Simulation summary

Compound; Symmetry; Case; expt.; Functional; Remark; Result
TiFeCuAl; No. 216; (110) surface, slab thickness = 4.1 Å; -; HSE06 hybrid DFT; -; theoretical band gap 0.0 eV
Y3O; P6322; -; -; HSE06 hybrid DFT; -; density of states within about 0.4 eV of the Fermi level 0.935 states/eV per atom
zinc tungstate (ZnWO4); No. 14; (001) surface, slab thickness = 10.3 Å; -; HSE06 hybrid DFT; -; electron affinity 4.5 eV
MgLaGa2Al; I-4m2; neutral Al-on-Mg antisite, 25-atom cell, from the pure elements; -; r2SCAN meta-GGA; -; defect formation energy 0.0 eV
LiCaSb; No. 62; nickel at the lithium position (NiLi), 1 out of 8; -; SevenNet-l3i5 (machine-learned potential); -; substitution energy 1.0 eV
TiV3In2; No. 38; -; -; GGA-PBEsol; -; bulk modulus 137 GPa
Ba2MgSn6; P-3m1; (10-10) surface, 12.0 Å film; -; r2SCAN+rVV10+SOC; doubtful; density of states within about 0.2 eV of the Fermi level 0.360 states/eV per atom
La2InGa; No. 123; (110) surface, slab thickness = 5.4 Å; -; GGA-PBEsol; doubtful; density of states within about 0.2 eV of the Fermi level 0.796 states/eV per atom
V4Cr; No. 166; neutral vanadium vacancy (Vac_V) (14-fold site), 35 atoms per supercell; -; r2SCAN meta-GGA; doubtful: the result may have an error that comes from the set-up or the analysis; mean outward shift of the defect site's first shell of neighbours -0.038 Å
Ga3AlN2As2; No. 156; silicon at the arsenic position (SiAs) (next to 1 Al and 3 Ga), 1 out of 8; -; PET-OMat-S (machine-learned potential); -; substitution energy 0.9 eV
Hf2VTe6; No. 12; 2D sheet, 2L; -; r2SCAN meta-GGA; -; "spin polarisation near the Fermi level 53.21 %; largest spin moment on one atom 1.925 μB"
ZrTi6Ge4; No. 166; (0001) surface, slab thickness = 7.0 Å; -; vdW-DF2; doubtful: it includes the strain energy of another functional's geometry; surface energy 1.3 J/m2
Sr5InGa5; P-6m2; -; -; GGA-PBEsol; -; density of states within about 0.4 eV of the Fermi level 0.557 states/eV per atom
CsInBr2; No. 15; -; -; GGA-PBEsol; -; shortest distance between two atoms 2.962 Å
Al5Ga3Ge4O20; No. 1; -; -; LAK; doubtful: it includes the strain energy of another functional's geometry; energy of formation -2.5 eV/atom
SrCa2YPd; No. 123; -; -; HSEsol; -; density of states within about 0.4 eV of the Fermi level 0.731 states/eV per atom
Heusler TiCu2Al; -; niobium at the copper position (NbCu), 1 out of 16; -; HSE06 hybrid DFT; doubtful: it includes the strain energy of another functional's geometry; substitution energy 1.1 eV
cesium tribromide (CsBr3); No. 166; (11-20) surface, slab thickness = 16.0 Å; -; DFT-LDA; -; electron affinity 4.7 eV
La2RhAgBi4; No. 115; -; -; r2SCAN meta-GGA; -; density of states within about 0.4 eV of the Fermi level 0.617 states/eV per atom
CaWO4; I41/a; (101) surface, 14.2 Å film; -; r2SCAN meta-GGA; doubtful: the cell isn't fully relaxed; electron affinity 1.7 eV
Y4O; Pm-3m; Lu substituting for Y (12-fold site), 1 in 32; -; r2SCAN meta-GGA; -; density of states within about 0.4 eV of the Fermi level 1.173 states/eV per atom
Hf4Ir4Co2Ni2Al3Ga; No. 42; -; -; MACE-MPA-0 (machine-learned potential); -; elastic Debye temperature 228.4 K
beta-gallium(III) nitride; -; bromine at the nitrogen position (BrN), 1 out of 16; -; DFT-LDA; doubtful: it includes the strain energy of another functional's geometry; substitution energy 5.3 eV
ilmenite-type LN; No. 148; potassium at the lithium position (KLi), 1 out of 8; undoped LiNbO3 (R3c): band gap 4.0 eV (approximate value); DSH; -; "theoretical widest gap near the Fermi level 6.764 eV; theoretical gap between filled and empty levels 6.764 eV"
platinum sesquisulfide (Pt2S3); No. 166; neutral sulfur vacancy (VS) (site 3 of 3), 40 atoms per supercell; -; rVV10; doubtful: the average over energy may be far from the value at the Fermi level itself, and can even change the other way; density of states within about 0.4 eV of the Fermi level 0.264 states/eV per atom
Sn7Ge4Si; No. 156; neutral germanium vacancy (VGe) (site 3 of 4), 36-atom simulation cell, with respect to the elemental phases; -; HSE06 hybrid DFT; doubtful: it includes the strain energy of another functional's geometry; defect formation energy 2.3 eV
Fe2AgS3; P21/c; -; -; PBEsol+DMFT; -; "largest lasting moment of a d shell in the paramagnet 0.795 μB; largest instantaneous moment of a d shell 2.023 μB; mass enhancement of the quasiparticles 1.698"
AgCu6In; P-6m2; neutral C interstitial, 24-atom cell, from the pure elements; -; r2SCAN meta-GGA; -; defect formation energy 3.1 eV
Zr2NiP2; P63/mmc; (11-20) surface, 3.7 Å film; -; r2SCAN meta-GGA; -; density of states within about 0.2 eV of the Fermi level 0.784 states/eV per atom
CaYIr2Ga; No. 44; (010) surface, slab thickness = 8.6 Å; -; r2SCAN meta-GGA; -; "mean distance to the nearest neighbour 2.620 Å; distance between the film's outermost nuclei 7.954 Å; shortest distance between two atoms 2.412 Å"
Mg6Bi2N; No. 225; (111) surface, slab thickness = 5.2 Å; -; mTASK; -; work function 3.4 eV
MgPt3; Cmmm; -; MgPt3 (Pm-3m): formation enthalpy -178 kJ/mol (at 298 K, by solution calorimetry); BEEF-vdW; doubtful: it includes the strain energy of another functional's geometry; energy of formation -0.5 eV/atom